DFT results

* cubic Cu₂O(110)/tetragonal CuInSe₂(101) heterojunction, fit 2: r2SCAN+rVV10 with HSE06 band edges hole barrier from Cu₂O into CuInSe₂ -0.0237 eV, electron barrier from CuInSe₂ into Cu₂O 1.19 eV
* P-3m1 Co2AlSi2(01-11) on Fm-3m MgO(100): r2SCAN+rVV10 shortest distance across the interface 1.84 Å, interfacial dipole shift 2.47 eV
* cubic CaTe(100) on TiO₂(100) (P4₂/mnm): r2SCAN+rVV10 work of separation 0.807 J/m^2, shortest distance across the interface 2.28 Å, interfacial dipole shift -0.797 eV
* cubic Li(111) on TiSi₂(010) (Fddd): r2SCAN+rVV10 work of separation 1.98 J/m^2, shortest distance across the interface 2.54 Å, contact potential difference Φ(Li) − Φ(TiSi₂) -1.69 eV
* tetragonal WB(001) on orthorhombic Bi₂Al₄O₉(010): r2SCAN+rVV10 shortest distance across the interface 1.91 Å, interfacial dipole shift 0.805 eV
* tetragonal Cu₂ZnGeSe₄(001)/orthorhombic AlInN₂(010) [wurtzite (10-10)] heterojunction, fit 2: r2SCAN+rVV10 with HSE06 band edges hole barrier from Cu₂ZnGeSe₄ into AlInN₂ 0.904 eV, electron barrier from AlInN₂ into Cu₂ZnGeSe₄ -0.815 eV
* RuSi2 (Cmce), (211) surface: r2SCAN specific surface energy 1.90 J/m^2
* hexagonal LaZn₅(101̄0) on orthorhombic ScSi(111), fit 2: r2SCAN+rVV10 work of separation 1.99 J/m^2, shortest distance across the interface 2.27 Å, contact potential difference Φ(LaZn₅) − Φ(ScSi) 0.0457 eV
* I4/m CsAgO(100) on Pn-3m Cu2O(111): r2SCAN+rVV10 with HSE06 band edges hole barrier from CsAgO into Cu₂O -0.256 eV, electron barrier from Cu₂O into CsAgO 0.525 eV
* tetragonal CoSn₂(101) on trigonal MgAl₂C₂(101̄1), fit 2: r2SCAN+rVV10 shortest distance across the interface 2.06 Å, interfacial dipole shift 1.32 eV
* cubic perovskite RbTaO₃: r2SCAN atomic volume 13.1 Å3/atom; vs experimental value: RbTaO3 (C2/m): volume 16.53 Å³/atom (diffraction)
* V3GaC (Cmcm): r2SCAN r2SCAN work of adhesion to Cu(001) 2.85 J/m^2